Compound; Symmetry; System; experiment; Functional; Remark; Result
Cu₂YZn; Pnma, orthorhombic; (100) surface plane, film 6.8 angstroms in thickness; -; HSE06; -; density of states within about 0.2 eV of the Fermi energy 0.410 states/eV per atom
Ca2Cu3Zn; P63/mmc; (10-10) surface, 4.6 Å film; -; r2SCAN; -; density of states within about 0.2 eV of the Fermi energy 0.565 states/eV per atom
Mg5Pt3; I4/mcm; (101) surface, 11.7 Å film; -; HSE12s; doubtful; density of states within about 0.2 eV of the Fermi energy 0.366 states/eV per atom
Cr₃Mo₄; I4/mmm, tetragonal; (100) surface plane, film 7.5 angstroms in thickness; -; HISS; -; density of states within about 0.2 eV of the Fermi energy 0.563 states/eV per atom
Ag₃Pt; C2/m, monoclinic; (010) surface plane, film 4.2 angstroms in thickness; -; r2SCAN; -; density of states within about 0.2 eV of the Fermi energy 0.443 states/eV per atom
Al₃Mg₃RhSi₂; P6̄2m, hexagonal; -; -; OFR2; doubtful; density of states within about 0.2 eV of the Fermi energy 0.377 states/eV per atom
Ca2N2S; C2/c; (010) surface, 5.8 Å film; -; LDA; -; density of states within about 0.2 eV of the Fermi energy 0.559 states/eV per atom
AsBaF; Cmcm, orthorhombic; (001) surface plane, film 4.3 angstroms in thickness; -; r2SCAN+SOC; -; density of states within about 0.2 eV of the Fermi energy 0.998 states/eV per atom
Sc2MoMn; P4mm; (110) surface, 4.3 Å film; -; r2SCAN; -; density of states within about 0.2 eV of the Fermi energy 1.427 states/eV per atom
Co₂Fe₆N; -; (101)-oriented film, roughly 8 angstroms thick, using the ordered phase's crystallographic axes, outermost cobalt atoms replaced by nickel; -; PBEsol; -; "density of states within about 0.2 eV of the Fermi energy 1.093 states/eV per atom; spin polarization ratio near the Fermi energy -45.32 %; maximum atom-resolved spin moment 2.360 μ_B"
AuS₂Sb₂; P2₁/m, monoclinic; 2D slab, 2-layer; -; r2SCAN+SOC; doubtful: the k-mesh, or the interpolation on it, may be too coarse; density of states within about 0.2 eV of the Fermi energy 0.214 states/eV per atom
ORuZr₃; Cmcm, orthorhombic; -; -; HSE12; -; density of states within about 0.2 eV of the Fermi energy 0.319 states/eV per atom
CuRh₂W; -; (100)-oriented film, thickness ≈ 8 Å, indexed as {110} in the underlying tetragonal cell, Ni substituted for the outermost Cu; -; BEEF-vdW; -; density of states within about 0.2 eV of the Fermi energy 1.120 states/eV per atom
SiTaV; P4/nmm, tetragonal; (100) surface plane, film 8.8 angstroms in thickness; -; MS0; -; density of states within about 0.2 eV of the Fermi energy 0.647 states/eV per atom
CoNi₂Ru; P6̄m2, hexagonal; (112̄0) surface plane, film 6.4 angstroms in thickness; -; r2SCAN; -; "density of states within about 0.2 eV of the Fermi energy 1.118 states/eV per atom; spin polarization ratio near the Fermi energy -39.41 %; maximum atom-resolved spin moment 2.177 μ_B"
tricopper germanide; Pm3̄m, cubic; (311) surface plane, film 5.5 angstroms in thickness; -; HSE06; -; density of states within about 0.2 eV of the Fermi energy 0.252 states/eV per atom
Cu₂FePt₃; Cmmm, orthorhombic; (010) surface plane, film 11.7 angstroms in thickness; -; WC; -; "density of states within about 0.2 eV of the Fermi energy 0.648 states/eV per atom; spin polarization ratio near the Fermi energy -35.31 %; maximum atom-resolved spin moment 3.147 μ_B"
Heusler AlCo₂Ta; -; -; ordered moment = 0.75 μB (for Co); HISS; -; "density of states within about 0.2 eV of the Fermi energy 0.225 states/eV per atom; spin polarization ratio near the Fermi energy 5.80 %; maximum atom-resolved spin moment 1.439 μ_B"
Cr₃Te₈Ti; R3̄m, rhombohedral; 2D slab, 2-layer; -; rev-vdW-DF2; -; "density of states within about 0.2 eV of the Fermi energy 0.470 states/eV per atom; spin polarization ratio near the Fermi energy 44.60 %; maximum atom-resolved spin moment 2.634 μ_B"
Hf2ZnC; P63/mmc; -; -; HSE06; -; density of states within about 0.2 eV of the Fermi energy 0.375 states/eV per atom
AuCu2In4; -; (100) film, about 11 Å thick (on the ordered crystal's own axes); -; r2SCAN; doubtful; density of states within about 0.2 eV of the Fermi energy 0.410 states/eV per atom
BaCd2; Imma; (110) surface, 11.0 Å film; -; r2SCAN; -; density of states within about 0.2 eV of the Fermi energy 0.778 states/eV per atom
MnP-type iridium monosilicide; -; -; -; r2SCAN+SOC; -; density of states within about 0.2 eV of the Fermi energy 0.404 states/eV per atom
NbPd₂; Immm, orthorhombic; -; -; TASK; -; "density of states within about 0.2 eV of the Fermi energy 0.554 states/eV per atom; mean Fermi velocity ⟨vF⟩ 6.059 10⁵ m/s"